Calculated properties

Experimentally, Na3AlF6 (P21/c) has a = 5.414 Å (monoclinic alpha phase, 295 K, P21/n setting, diffraction, on the paper's own axes). At the DFT-HSE06 level, Na<sub>3</sub>AlF<sub>6</sub> (space group P2<sub>1</sub>/c) shows a unit-cell parameter a of 5.414 angstrom, a length of lattice vector b of 5.624 angstrom, a c of 9.483 angstrom and a unit-cell angle β of 124.69 degrees.
According to HSE06 with spin-orbit coupling, olivine-type Cd<sub>2</sub>GeO<sub>4</sub> (space group Pnma) (on the r2SCAN structure) has a calculated E<sub>g</sub> (direct) of 2.81 eV.